First-principles data

| Formula | Space group | Case | Theory | Remark | Result | expt. |
|---|---|---|---|---|---|---|
| Sr3Ag2Zn2As4 | P-3m1 | - | PET-OMAD-S (machine-learned potential) | - | elastic stiffness coefficient c$_{44}$ 28.59 GPa; Hill-averaged Poisson ratio 0.259; longitudinal wave velocity of the polycrystalline aggregate 4.079 km s⁻¹; polycrystalline shear wave velocity 2.326 km s⁻¹; Θ$_D$ (elastic) 269.3 K | - |
| Cr$_7$Ir | P4/mmm | - | SevenNet-0 (machine-learned potential) | - | enthalpy of formation -0.09 eV atom⁻¹ | - |
| Ce$_3$Pt$_4$Ge$_2$Si$_2$ | Immm | under 4.5 GPa | PET-OMat-S (machine-learned potential) | - | cell volume per atom 19.1 A^3/atom | - |
| BaNbP2 | R-3m | - | r2SCAN+SOC | - | electronic density of states near the Fermi level (within about 0.2 eV) 0.612 states/eV per atom; avg. Fermi velocity v$_F$ 3.691 10⁵ m/s | - |
| GaGeTe$_3$ | P$\bar{3}$1m | - | rev-vdW-DF2 | - | cell volume per atom 30.0 A^3/atom | - |
| O | P4$_2$/mnm | under 6 GPa | r2SCAN+D4 | - | computed band gap E$_g$ 0.95 eV | - |
| CsMg$_3$CdP$_3$ | Pmm2 | - | MACE-MPA-0 (machine-learned potential) | - | Hill-averaged shear modulus G$_H$ 18.39 GPa; Young's modulus (Voigt–Reuss–Hill average) 45.22 GPa; Hill-averaged Poisson ratio 0.229; longitudinal wave velocity of the polycrystalline aggregate 3.967 km s⁻¹; polycrystalline shear wave velocity 2.351 km s⁻¹; Θ$_D$ (elastic) 262.9 K | - |
| cubic BaZrO$_3$ | - | - | GGA-PBEsol | - | crystallographic density D$_x$ 6.277 g/cm^3; nearest-neighbor distance averaged over all atoms 2.264 Å; a 4.182 Å; average of the 6 shortest interatomic distances from the Zr site 2.091 Å | density 6.23 g/cm³ (cubic perovskite, theoretical density), a = 4.192 Å (cubic perovskite, powder, 300 K, X-ray diffraction) |
| In$_3$Ga$_3$AsN$_5$ | Pm | - | GFN1-xTB (tight binding) | - | Hill-averaged shear modulus G$_H$ 21.94 GPa; Young's modulus (Voigt–Reuss–Hill average) 59.60 GPa; Hill-averaged Poisson ratio 0.358; longitudinal wave velocity of the polycrystalline aggregate 4.163 km s⁻¹; polycrystalline shear wave velocity 1.957 km s⁻¹; Θ$_D$ (elastic) 255.7 K | - |
| TiPt$_9$Cu$_2$ | I4/mmm | ordered I4/mmm structure with 67% unlike-atom pairs | MACE-MPA-0 (machine-learned potential) | - | cell volume per atom 15.0 A^3/atom | - |
| Fe$_{13}$Ge$_3$ | Pm$\bar{3}$m | +1.5% [110] uniaxial strain | GGA-PBEsol | - | electronic density of states near the Fermi level (within about 0.4 eV) 0.967 states/eV per atom; near-E$_F$ spin polarization -3.65 %; maximum local spin moment 2.489 Bohr magnetons; energy difference ΔE with respect to the unstrained lattice 1.601 meV/atom; axial stress under uniaxial loading (tensile positive) 3.108 GPa | - |
| OsO$_2$F$_4$ | P6$_1$ | ε$_{biax}$ = +1.5% in the (0001) plane | PET-OMAD-S+D3(BJ) (machine-learned potential) | - | cell volume per atom 14.6 A^3/atom | - |
| YLuO$_3$ | Pnma | (100)-plane biaxial strain: +3%, cell clamped out of plane | MACE-MPA-0 (machine-learned potential) | - | energy difference ΔE with respect to the unstrained lattice 22.80 meV/atom; average in-plane stress (tensile positive) 8.402 GPa | - |
| C2Cl4N3Bi | Cmcm | - | r2SCAN meta-GGA | - | electronic density of states near the Fermi level (within about 0.4 eV) 0.480 states/eV per atom | - |
| MnNi$_2$Bi$_3$S$_6$ | C2/m | - | PBEsol+DMFT | - | maximum long-time d-shell magnetic moment in the paramagnetic phase 2.353 Bohr magnetons; max. d-shell μ$_{inst}$ 2.767 Bohr magnetons | - |
| ordered GeS$_{0.25}$Se$_{0.25}$Te$_{0.5}$ | I$\bar{4}$2m | - | vdW-DF-C09 | - | enthalpy of formation 0.10 eV atom⁻¹ | - |
| C12H12Br2Cl2AuN2 | P-1, #2 | +2.4% uniaxial strain along [100], other dimensions held | HSE06+D3(BJ) | - | computed band gap E$_g$ 0.00 eV | - |
| Ge2Si3C7 | Amm2 | at 1 GPa | r2SCAN+rVV10 | - | cell volume per atom 13.2 A^3/atom | - |
| C$_{24}$H$_{16}$S$_2$ | P2$_1$ | under 1 GPa | HSE06+D3(BJ) | doubtful: the cell isn't fully relaxed | lowest optical-branch frequency at the BZ center (negative for an imaginary mode) -67.75 cm-1 | - |
| Hf2W7 | P-3m1 | -1% biaxial strain in the (0001) plane | r2SCAN meta-GGA | - | electronic density of states near the Fermi level (within about 0.2 eV) 0.700 states/eV per atom; energy difference ΔE with respect to the unstrained lattice 3.469 meV/atom; average in-plane stress (tensile positive) -3.325 GPa | - |
| PbSr4O5 | C2/m | - | PET-MAD-S 1.6 (machine-learned potential) | - | cell volume per atom 17.3 A^3/atom | - |
| USi$_3$ | Pm$\bar{3}$m | ε$_{biax}$ = +1.5% in the (001) plane | LDA+SOC | - | electronic density of states near the Fermi level (within about 0.2 eV) 0.909 states/eV per atom; avg. Fermi velocity v$_F$ 3.567 10⁵ m/s; energy difference ΔE with respect to the unstrained lattice 6.217 meV/atom; average in-plane stress (tensile positive) 4.096 GPa | - |
| CrCo3 | Pmmm | - | PBEsol+SOC | - | electronic density of states near the Fermi level (within about 0.2 eV) 1.339 states/eV per atom; maximum local spin moment 1.167 Bohr magnetons; magnitude of the largest atomic orbital magnetic moment 0.054 Bohr magnetons | - |
| ZrCu3S4 | P-43m | -0.5% biaxial strain in the (001) plane | TM | - | electronic density of states near the Fermi level (within about 0.2 eV) 1.032 states/eV per atom | - |